Computed values

[PBEsol] Fe2CoAlC [P4/mmm, #123]: density of states within about 0.2 eV of the Fermi level = 0.919 states/eV per atom, spin polarisation near the Fermi level = -37.27 %, largest spin moment on one atom = 0.880 μB, magnetocrystalline anisotropy (positive for an easy axis) = -0.027 meV/atom, magnetocrystalline anisotropy per volume (positive for an easy axis) = -0.433 MJ/m³, orbital moment of the most magnetic element = 0.011 μB
[PET-OMat-S (machine-learned potential)] manganese diboride (MnB2) [Pmmn, #59]: energy of formation = -0.36 eV per atom [experimental value: MnB2 (hexagonal, P6/mmm): formation enthalpy -94.1 kJ/mol, or -0.325 eV/atom (298.15 K)]
[PBEsol] In4GaN4As [I-4m2, #119]: volume = 16.6 Å³ per atom
[r2SCAN+D4] C2N2Te [Cmce, #64]: hole mass (harmonic mean over directions) = 1.194 m_e
[Stillinger-Weber (force field)] Cd2Zn4STe2Se3 [Cm], -3% biaxial strain in the (001) plane: energy relative to the unstrained cell = 20.58 meV/atom, mean in-plane stress, positive in tension = -4.454 GPa
[r²SCAN] Fe4ZnGa3 [R-3m, #166]: net moment = 1.25 μB per atom
[B3PW91] gray As [R-3m], +2.4% biaxial strain in the (0001) plane, other dimensions held: theoretical band gap = 0.00 eV [experimental value: unstrained As (grey amorphous): band gap 1.2 eV (300 K)]
[HSE06] Ag2CuNTe4 [P-42c, #112]: theoretical band gap = 0.00 eV
[AM05] monoclinic AlNbO4 [C2/m], +1.6% uniaxial strain along [010], other dimensions held (remark: doubtful): mean electron mass = 1.26 electron masses
[revTPSS] RuAl2 [I4/mmm, #139], +1% uniaxial strain along [001]: volume = 13.8 Å³ per atom
[SCAN+rVV10] GeSi6C3 [R3m, #160], at 4.5 GPa: density of states within about 0.2 eV of the Fermi level = 0.283 states/eV per atom
[DD-RSH-CAM] C6Al2Cl10N2S4 [P-1], at 1.5 GPa: theoretical band gap = 2.30 eV
[PBEsol] In4GaAs3Sb2 [Imm2, #44], +1.5% biaxial strain in the (010) plane: volume = 24.2 Å³ per atom
[GFN1-xTB (tight binding)] GaAl3P3As [R3m], on the lattice of GaAl3P3Sb: bulk modulus = 56 GPa
[r²SCAN] CaAuO2 [Cmmm]: elastic Debye temperature = 324.4 K
[r²SCAN] Ru2SiGe [Fm-3m, #225]: volume = 13.0 Å³ per atom
[r2SCAN+SOC] AlB2-type tungsten diboride: theoretical band gap = 0.00 eV [experimental value: WB2 (P63/mmc): band gap 0 eV (metallic, no gap)]
[r2SCAN+rVV10] silver antimony sulfide (AgSbS2) [Pma2, #28] (remark: doubtful): refractive index at 589 nm = 3.118
[BEEF-vdW] Si4SO7 [R3, #146] (remark: doubtful: it includes the strain energy of another functional's geometry): energy of formation = -1.82 eV per atom
[rev-vdW-DF2] MgTe [R-3m]: hole mass (harmonic mean over directions) = 0.425 m_e, shear modulus (Hill average) = 8.69 GPa, Young's modulus (Hill average) = 22.63 GPa, elastic constant C11 = 51.53 GPa, elastic constant C12 = 26.76 GPa
[LAK] Fe12Si5 [R32, #155]: theoretical band gap = 0.00 eV
[PBEsol] Fe4PtAl2 [R-3m], at 2 GPa: net moment = 1.17 μB per atom
[PET-OMat-S (machine-learned potential)] SnPt2SeS2 [C2/m, #12]: energy of formation = -0.42 eV per atom
[WC] Ce2AgAuGe2 [P3m1]: density of states within about 0.2 eV of the Fermi level = 3.412 states/eV per atom, spin polarisation near the Fermi level = 88.80 %, largest spin moment on one atom = 0.736 μB
[RPA@r2SCAN] ZrRuCoAl [F-43m, #216] (remark: doubtful: it includes the strain energy of another functional's geometry): energy of formation = -0.61 eV per atom
[PBEsol] Hf2CrSi6 [C222, #21]: energy of formation = -0.47 eV per atom
[PBEsol] D88 Mn5Ge3, +2.4% biaxial strain in the (0001) plane, other dimensions held: net moment = 1.62 μB per atom [experimental value: Mn5Ge3 (P63/mcm): net moment 1.62 μB/atom (on a bulk sample)]
[MS-B86bl] NbPt [P4/nmm, #129]: density of states within about 0.2 eV of the Fermi level = 0.616 states/eV per atom, mean Fermi velocity = 4.615 10⁵ m/s
[PBEsol] Fe2MnPd [Fm-3m, #225], at 15 GPa: theoretical band gap = 0.00 eV
[DD-r2SCANH] Sn2PtS6 [C2/m, #12], -1.5% biaxial strain in the (001) plane, other dimensions held: theoretical smallest direct gap = 2.510 eV
[PBEsol] Pd6CoIn2 [C2/m, #12], on the lattice of Pd6AuIn2: mean distance to the nearest neighbour = 2.688 Å, mean distance from the Co site to its 14 nearest neighbours = 2.919 Å
[MACE-MPA-0 (machine-learned potential)] Mn2SeTe [P3m1, #156] (remark: not the ground state): energy of formation = -0.27 eV per atom